Computed values

BiO2 [C2/c], (31-1) surface, against: water / r²SCAN+rVV10 (remark: a learned potential puts a cut that couldn't be used 0.19 J/m² lower) / IE (semilocal DFT) 7.31 eV / electron affinity at the semilocal level 5.68 eV
monoclinic U2C2Se (101) [#15] / r²SCAN+rVV10 / workfunction 2.9 eV
orthorhombic ZrTiPd [#38] / r²SCAN+rVV10 / volume 18 Å^3/atom
LiAg7Mg16Ga8Te32 [I-42m] / HSEsol / volume 31 Å^3/atom
orthorhombic Ga5As3Te3 [#25] / hybrid DFT (HSE06) / computed minimum direct band gap 0.43 eV
melonite (NiTe2) / r²SCAN+rVV10 / incompressibility 55 GPa [observed: bulk modulus = 53.3 GPa (synchrotron powder XRD at room temperature)]
CaY2Te4 [P2/m] / DFT (r2SCAN) / density 4.95 g/cc / decomposition energy (negative if stable) 11 meV atom⁻¹ / atomization energy per atom 4.53 eV atom⁻¹
DyNi4As2 [P42/mnm] / DFT (r2SCAN) / incompressibility 162 GPa
orthorhombic HfIrCu [#74] / DFT (r2SCAN) / modulus of elasticity in shear 95 GPa / modulus of elasticity 249 GPa
orthorhombic CdBe2Se3 [#43], Ge_Se / the study of a defect (r²SCAN, against HSE06's band edges, with one trapped carrier's self-interaction removed) / formation energy of the defect with the Fermi level at mid-gap, under growth conditions that favour it 2.45 eV / mid-gap defect formation energy minimised over sites and allowed chemical potentials 2.45 eV
orthorhombic Na2W2O7 [#36] / DFT (r2SCAN) / computed energy gap 2.6 eV
monoclinic Tb2Ir2Ga [#15] / DFT (r2SCAN) / density 12.65 g/cc / decomposition energy (negative if stable) -19 meV atom⁻¹ / density of states at the Fermi level 0.60 per eV per atom
tetragonal MgIn2Te4 (102) [#82], atoms: as cut / r²SCAN+rVV10 / IE (semilocal DFT) 5.24 eV / electron affinity at the semilocal level 3.55 eV
Hf2S [P63/mmc] / DFT-PBEsol / formation enthalpy -1.1 eV atom⁻¹
orthorhombic Sc3CoC4 (001) [#71] / r²SCAN+rVV10 / E_surf 2.2 J m⁻²
orthorhombic Ag2GeTe2Se [#36] / HSE06 with spin-orbit coupling where it matters, averaged at 300 K, over all directions / HSE06 mean hole effective mass mh* 1.06 m_0